Calculated properties

BaPtZnIn [R3m], (11-20)-oriented surface, 4.5 Å film | r2SCAN+SOC | computed bandgap 0.00 eV
NiSn<sub>3</sub> [P6<sub>3</sub>/m], (0001)-oriented surface, 7.9 Å film | hybrid DFT (HSE06) | computed bandgap 0.00 eV
BaLaPd<sub>2</sub>P<sub>2</sub> [P-3m1] | DFT-PBEsol | computed bandgap 0.00 eV
Pd<sub>2</sub>AuBi [Fm-3m], (110)-oriented surface, 7.0 Å film | hybrid DFT (HSE06) | computed bandgap 0.00 eV
indium bismuthide [P-6m2] | DFT (r2SCAN) | computed bandgap 0.00 eV
Sr<sub>2</sub>Mn<sub>2</sub>SnO<sub>8</sub> [C2/m], (110)-oriented surface, 15.5 Å film | r2SCAN+rVV10 | computed bandgap 1.39 eV
Ag4In [R-3m], (10-11) surface, 7.7 Å film | hybrid DFT (HSE06) | computed bandgap 0.00 eV
Rb2LiAs [Cmcm] | hybrid DFT (HSE06) | computed bandgap 1.31 eV
SrAgBiSe3 [P21/m] | HISS+SOC | computed bandgap 1.07 eV
thallium tungsten bromide Tl2WBr6 [#87], (101) surface plane, film thickness 11.7 Å | BEEF-vdW | computed bandgap 0.00 eV
Cd3SnS2Se2 [Pmm2] | OFR2 | computed bandgap 0.00 eV
VPd<sub>3</sub>Cu<sub>2</sub> [P4/mmm], (101)-oriented surface, 13.2 Å film | DFT (LDA) | computed bandgap 0.00 eV
CrRh<sub>2</sub> [P6<sub>3</sub>/mmc], (0001)-oriented surface, 6.4 Å film | DFT (LDA) | computed bandgap 0.00 eV
NiSnBi [R-3m] | BEEF-vdW | computed bandgap 0.00 eV
hexagonal LaBr3 [P63/m] | hybrid DFT (HSE06) | computed bandgap 4.65 eV; vs measured: band gap 5.9 eV
BeCdZnTe<sub>3</sub> [P3m1], (11-20)-oriented surface, 6.4 Å film | WC | computed bandgap 1.59 eV